Computed values

| compound | space group | functional | volume [Å³ per atom] | observed |
|---|---|---|---|---|
| B2 PdCu | Pm-3m, #221 | DFT-PBE | 13.7 | volume = 13.34 Å³/atom (diffraction) |
| anatase titanium(IV) oxide | - | DFT-r2SCAN | 11.4 | volume = 11.36 Å³/atom (diffraction) |
| Cd3MgF8 | Pm-3m, #221 | DFT-PBEsol | 12.3 | - |
| WTaO4 | Cmmm, #65 | DFT-r2SCAN | 11.4 | - |
| double perovskite strontium zinc tungstate | P2_1/c, #14 | PET-OMAD-S (machine-learned potential) | 12.4 | volume = 12.52 Å³/atom (diffraction) |
| Na3BSe2S | Cc, #9 | PET-OMat-S (machine-learned potential) | 23.6 | - |
| indium(II) telluride | P6_3/mmc, #194 | PET-OMat-S+D3(BJ) (machine-learned potential) | 35.4 | InTe (Fm-3m): volume = 29.22 Å³/atom (diffraction) |
| CdMgO2 | Pm, #6 | BLYP | 14.9 | - |
| β-SbO2 | C2/c | MACE-MPA-0 (machine-learned potential) | 13.8 | volume = 12.66 Å³/atom (diffraction) |
| Si4SnGe3 | P2_1/m, #11 | GFN1-xTB (tight binding) | 24.1 | - |
| Al2NAs | P3m1 | MACE-MPA-0 (machine-learned potential) | 16.0 | - |
| Zr8SiCN6 | C2/m, #12 | DFT-PBEsol | 12.8 | - |
| SrCH2O3Cl | C2/m, #12 | MACE-MPA-0 (machine-learned potential) | 14.3 | - |
| CdBiO2Cl | P21/m | MACE-MPA-0+D3(BJ) (machine-learned potential) | 19.1 | volume = 18.65 Å³/atom (293 K, diffraction) |
| LuYSi2O7 | C2, #5 | DFT-PBEsol | 12.7 | - |
| AgP2BiSe6 | R-3, #148 | PBE+D3(BJ) | 24.7 | volume = 25.30 Å³/atom (293 K, diffraction) |
| WZr3O8 | P-4m2, #115 | r2SCAN+D3(BJ) | 10.8 | - |
| Cu3Au-type Au3Pd | - | EAM (force field) | 16.4 | - |
| Cs2LiAgCl4 | P4mm | DFT-PBEsol | 28.9 | - |
| GaAlScN3 | C2/c, #15 | DFT-PBE | 10.0 | - |
| YLa | P-6m2, #187 | SevenNet-0 (machine-learned potential) | 34.9 | - |
| Ga2In3As5 | Imm2, #44 | DFT-PBEsol | 25.9 | - |
| Zr3GeSi2N8 | Pm, #6 | MACE-MPA-0+D3(BJ) (machine-learned potential) | 13.7 | - |
| L12 Pt3Ag | Pm-3m, #221 | DFT-PBEsol | 15.3 | volume = 14.83 Å³/atom (diffraction) |